DFT results

Experiment gives MgGeO3 (Pbca) an optical gap of 5.68 eV (polycrystal, 295 K, diffuse reflectance). At the DD-r2SCANH level, post-perovskite MgGeO3 [Cmcm] shows a calculated band gap of 6.28 eV.
At the PET-OMat-S (machine-learned potential) level, Ti3ReCo2 [P4/mmm, no. 123] shows a formation energy from the elements of -0.42 eV atom⁻¹.
According to DFT-HSE06, chalcopyrite zinc tin nitride [I-42d, no. 122] (-0.5% biaxial strain in the (001) plane) has a length of lattice vector a of 4.725 Å, a c of 9.613 Å, a density of 6.564 g/cm^3, a ⟨dNN⟩ of 2.058 Å, a minimum distance from N to its nearest neighbors of 2.058 Å and a largest N–ligand distance in the first coordination shell of 2.058 Å.
According to SevenNet-0 (machine-learned potential), LaBiRuAlO6 [R3, no. 146] has a V/N of 12.1 Å³/atom.
According to DFT-r2SCAN, Zr3TiSe8 [Cm] has a V/N of 23.1 Å³/atom.
According to PET-OMat-S (machine-learned potential), Ga2Al2Sb3As [Pmm2, no. 25] has an isotropic shear modulus μ (Hill approximation) of 30.56 GPa, an aggregate Young's modulus Y (VRH) of 76.03 GPa, a Poisson's ratio (Voigt–Reuss–Hill average) of 0.244, an estimated Vickers hardness (empirical correlation) of 4.614 GPa, an isotropic aggregate VP of 4.419 km s⁻¹ and a transverse wave speed cT in a polycrystalline solid of 2.571 km s⁻¹.
At the PET-OMAD-S (machine-learned potential) level, Ga2Al4P3As3 [P3m1, no. 156] shows a B0 of 72 GPa.
At the PET-OMat-S+D3(BJ) (machine-learned potential) level, B5N2P2As [Imm2, no. 44] shows a V/N of 9.4 Å³/atom.
At the DFT-PBEsol level, SrLiSF [P4/nmm] shows a calculated band gap of 3.56 eV.
At the B3PW91 level, Zr3PtS4Se2Te2 [P1, no. 1] shows a calculated minimum direct band gap of 1.475 eV.
According to rev-vdW-DF2, Si3GeO8 [R-3, no. 148] has a V/N of 7.8 Å³/atom.
According to r2SCAN+SOC, chalcopyrite ZnGeSb2 [I-42d, no. 122] (-3% biaxial strain in the (001) plane) has a calculated band gap of 0.00 eV.
At the r2SCAN+D3(BJ)-ATM level, Ti3AuN [Pm-3m, no. 221] (+2% biaxial strain in the (001) plane) shows a V/N of 14.2 Å³/atom.
According to DFT-PBEsol, SnHg3S4 [P-43m, no. 215] (remark: doubtful: the gap is so narrow that the bands may be inverted) has a hole conductivity effective mass (directional harmonic mean) of 0.893 m₀.
At the DFT-r2SCAN level, Cs2Rb2Mg3CdP4 [Fmm2, no. 42] shows a highest zone-center phonon frequency of the computed cell of 322.2 cm⁻¹ and an E_mix (ref. CsRbMg2P2 and CsRbCd2P2, both P4mm) of -3.399 meV per atom.
According to SG4, Hg2SeTe [P3m1] has a formation energy from the elements of -0.13 eV atom⁻¹.